Calculated properties

Crystal & Symmetry & Theory & Result & observed \\
\hline
Sc15VRu8OsPt7 & Cm & r2SCAN & shear elastic modulus 71 GPa; Young modulus 186 GPa & - \\
Ag$_2$BaGeS$_4$ & No. 23 & r2SCAN & volume 23.9 Å^3/atom & Ag2BaGeS4 (I-42m): volume = 23.36 Å³/atom (diffraction) \\